As measured, MgY (Pm-3m) has a volume of 27.65 Å³/atom (diffraction). r2SCAN meta-GGA predicts that CsCl-type MgY has a volume per atom of 27.7 Å3/atom.
revPBE gives orthorhombic Ta₃WO₈ in Cmmm a volume per atom of 11.9 Å3/atom.
Experiment gives unstrained TaLiO3 (R3c) a volume of 10.57 Å³/atom (293 K, diffraction). GGA-PBEsol predicts that LiNbO3-type TaLiO₃ (-1.5% isotropic strain within the (0001) plane) has a volume per atom of 10.3 Å3/atom.
PET-OMAD-S (machine-learned potential) gives zinc-blende SiGe (-1% uniaxial deformation along [111]) a volume per atom of 21.1 Å3/atom.